First-principles data

optB88-vdW predicts that CdSnBr6 (R-3) has a formation energy from the elements of -0.97 eV atom⁻¹.

DFT-PBEsol gives MgSnBr6 (R-3) (+3% biaxial strain in the (0001) plane) (remark: without LO-TO splitting) an ω_max(Γ) of 223 cm^-1.

DFT (r2SCAN) gives AlLa2Si (Amm2, #38) a lowest q = 0 optical phonon frequency ν_opt (minus sign if imaginary) of 89.96 cm^-1.

rVV10 predicts that Ti3S2Se4 (P3m1) (+1% biaxial strain in the (0001) plane) has a mean density of states in a window of roughly ±0.2 eV centred on E_F of 0.286 states/eV per atom, a strain-induced change in total energy of 1.676 meV/atom and an average in-plane stress (tensile positive) of 1.224 GPa.

MACE-MPA-0 (machine-learned potential) predicts that InPO4 (indium phosphate) (I-4, #82) has a mean atomic volume of 18.6 Å³ per atom. In experiments on InPO4 (Cmcm), the volume is 11.75 Å³/atom (diffraction).

DFT-PBEsol predicts that Ag3Ti5 (P-4m2, #115) has a bulk modulus K of 128 GPa.

DFT-PBEsol gives Al6TaW (C2/m, #12) a mean density of states in a window of roughly ±0.2 eV centred on E_F of 0.407 states/eV per atom, a G_H of 94.85 GPa, a Young's modulus (Voigt–Reuss–Hill average) of 233.8 GPa, a ν (Hill average) of 0.232, a speed of sound (longitudinal, polycrystalline) of 6.156 km s⁻¹ and a transverse sound velocity v_t of the polycrystalline aggregate of 3.635 km s⁻¹.

MACE-MPA-0 (machine-learned potential) gives HgSrC2O6 (R-3, #148) a mean atomic volume of 13.9 Å³ per atom.

TASK gives ordered Hf0.5Ti0.5SiS4 (I-4m2, #119) (remark: doubtful) an effective mass of electrons of 2.21 m₀.

DFT (r2SCAN) gives In3NSb2 (I-4m2) a ρ of 6.102 g/cm3, a ⟨d_NN⟩ of 2.550 angstrom, a cell parameter a of 4.271 angstrom, a c lattice constant of 17.96 angstrom and a mean bond length between the N site and its 4 nearest neighbours of 2.333 angstrom.

DFT (r2SCAN) predicts that Sc2CrN3 (I4/mmm) (on the lattice of Sc2TiN3) has a mean density of states in a window of roughly ±0.2 eV centred on E_F of 0.054 states/eV per atom, a spin polarization near the Fermi level of 68.80 % and a maximum spin magnetic moment on a single atom of 2.598 Bohr magnetons.

DFT (LDA) gives NiMoSi2 (P4/nmm, #129) a mean density of states in a window of roughly ±0.2 eV centred on E_F of 0.233 states/eV per atom.

DFT-PBEsol gives W2GaCuO6 (R3, #146) a mean atomic volume of 10.4 Å³ per atom.

r²SCAN+D4 predicts that ordered Mg1.5Zn0.5SiO4 (Cm, #8) has an effective mass of electrons of 0.41 m₀.

DFT (LDA) gives Ga2Se2Te (R-3m) (-0.5% biaxial strain in the (0001) plane) (remark: without LO-TO splitting) an ω_max(Γ) of 234 cm^-1.

rVV10 predicts that ordered Hf0.5Zr0.5SeTe (P-3m1, #164) ((0001) in-plane biaxial strain of -1%) has a mean atomic volume of 28.1 Å³ per atom.

DFT (r2SCAN) gives Heusler Co2MnGa (Fm-3m) (+4.5% uniaxial strain along [111], other dimensions held) (remark: without LO-TO splitting) an ω_max(Γ) of 270 cm^-1. Experimentally, Co2MnGa (Fm-3m) has a highest zone-centre phonon of 260 cm⁻¹ (film, room-temperature infrared reflectance and transmittance).

PET-OMAD-S (machine-learned potential) gives NiAs-type CuSn (P6_3/mmc, #194) ((10-10) in-plane biaxial strain of -2.4%) a lowest q = 0 optical phonon frequency ν_opt (minus sign if imaginary) of 120.1 cm^-1.

HISS predicts that InGa3As4 (Cm) has a calculated energy gap of 1.17 eV. Experimentally, In0.25Ga0.75As (alloy, F-43m) has a band gap of 1.18 eV (film, strained on GaAs, optical measurement).

DFT (LDA) gives Ir2PdSi2 (P4/mbm) (on the lattice of Co2PdSi2) a mean density of states in a window of roughly ±0.2 eV centred on E_F of 0.268 states/eV per atom.

DFT-PBEsol gives LaBa2SbO6 (Fm-3m, #225) a formation energy from the elements of -2.67 eV atom⁻¹.

DFT (r2SCAN) predicts that AgKH2F4 (I422, #97) has an effective mass of electrons of 0.56 m₀.

HISS predicts that ordered CuAlSe0.5S1.5 (C2, #5) has a lowest q = 0 optical phonon frequency ν_opt (minus sign if imaginary) of 78.26 cm^-1.

DFT (r2SCAN) gives MgZn2Se3 (Pmn21) a ρ of 4.545 g/cm3, a ⟨d_NN⟩ of 2.471 angstrom, a cell parameter a of 4.066 angstrom, a b-axis lattice constant of 12.27 angstrom, a c lattice constant of 5.744 angstrom and a mean bond length between the Se site and its 4 nearest neighbours of 2.495 angstrom.